- sodium scandium tetrafluoride (NaScF₄) [Cc, monoclinic]: DFT-r2SCAN mean atomic volume 12.1 Å³/atom [lab value: NaScF4 (P31): volume = 12.50 Å³/atom (293 K, diffraction)]
- Tl2SnCl6 [Fm-3m]: r²SCAN+rVV10 mass density 5.11 g cm⁻³, energy above the convex hull of competing phases -81 meV atom⁻¹, crystal binding energy relative to isolated atoms 3.09 eV atom⁻¹
- Cd(HCO₂)(OH) [Pmn2₁, orthorhombic]: DFT-r2SCAN calculated band gap E_g 3.66 eV
- OSe₃Sn₄ [Pmn2₁, orthorhombic]: DFT-HSE06 calculated band gap E_g 0.50 eV